Calculated properties

In experiments on SnO (P4/nmm), the optical gap is 4.2 eV (nanostructure, 1 layer, electron energy-loss onset). We ran LDA on a sheet of alpha-SnO (space group P4/nmm) (2 layers) and found that its calculated band gap is 1.04 eV.
When ordered HgSe0.5Te0.5 (space group R3m) is calculated with HSEsol, the calculated band gap is 0.00 eV.
We ran HSE06@PBE on ordered Cs0.5Rb0.5H2PO4 (space group Pm) and found that its calculated band gap is 6.77 eV.
We ran LDA on a freestanding sheet of WCu2S2Se2 (space group P2) (1 layer) and found that its calculated band gap is 1.62 eV.
When a sheet of CdTiBr6 is calculated with HSE03, the calculated band gap is 2.42 eV.
We ran HSE06+D3(BJ) on a freestanding sheet of ordered GaTe0.5Se0.25S0.25 and found that its calculated band gap is 2.30 eV.
We ran HSE06@PBE on a (010) slab of monoclinic caustic soda (space group P21/m) (15.2 Å film) and found that its calculated band gap is 4.14 eV.
As measured, bulk CdTe (F-43m) has a band gap of 1.45 eV (298 K). We ran PW91 on a (110) slab of zinc-blende cadmium(II) telluride (space group F-43m) (13.8 Å film) and found that its calculated band gap is 1.24 eV.
We ran r2SCAN on ordered Ga0.4Al0.6P0.4As0.6 (space group Imm2) and found that its calculated band gap is 1.69 eV.
When a (010) slab of Si2GeN4 (space group P21/m) (5.9 Å film) is calculated with PBEsol, the calculated band gap is 1.66 eV.
In the lab, bulk ZnO (P63mc) shows a band gap of 3.4 eV. When a (001) slab of B1 zinc monoxide (10.8 Å film) is calculated with PBE, the calculated band gap is 0.71 eV.
Experimentally, Si3N4 (amorphous) has a band gap of 5.0 eV (stoichiometric). When willemite-II trisilicon tetranitride (space group I-43d) is calculated with PBEsol, the calculated band gap is 3.96 eV.
When a (110) slab of In2CuAu3 (space group P4mm) (5.0 Å film) is calculated with PBEsol, the calculated band gap is 0.00 eV.
We ran HSE06@PBE on a (010) slab of ordered Sn0.5Ge0.5Te (space group Cm) (8.5 Å film) and found that its calculated band gap is 0.78 eV.
When In6P3SbAs2 (space group P31m) is calculated with r2SCAN+rVV10, the calculated band gap is 0.31 eV.
When a freestanding sheet of Bi5SbTe9 (space group Cm) (1 layer) is calculated with PBE0@PBE, the calculated band gap is 1.83 eV.
When BaCa2Ta3O9 (space group P-3m1) is calculated with PBEsol, the calculated band gap is 0.00 eV.
When ordered Hf0.75Ti0.25O2 (space group Immm) is calculated with HSEsol, the calculated band gap is 4.23 eV.
When B19 WIr (space group Pmma) is calculated with LDA, the calculated band gap is 0.00 eV.
When HfZrSiO6 (space group P2) is calculated with HSE06, the calculated band gap is 6.26 eV.
We ran HSE06 on BiSrO2Br (space group Cmcm) and found that its calculated band gap is 4.25 eV.
When Si7Ge3CSn3 (space group Cm) is calculated with SCAN, the calculated band gap is 0.00 eV.
Measurements on NiI2 (R-3m) find a band gap of 2.3 eV (film, 1 layer, scanning tunnelling spectroscopy). We ran PBE+D3(BJ) on a freestanding sheet of CdCl2-type nickelous iodide (space group R-3m) (2 layers) (remark: not the ground state; doubtful: the gap is so narrow that the bands may be crossed or inverted) and found that its calculated band gap is 0.14 eV.
Measurements on GeS (Pnma) find a band gap of 1.6 eV (nanostructure, 60 layers, absorption edge). We ran rev-vdW-DF2 on a sheet of orthorhombic GeS (space group Pnma) (2 layers) and found that its calculated band gap is 1.43 eV.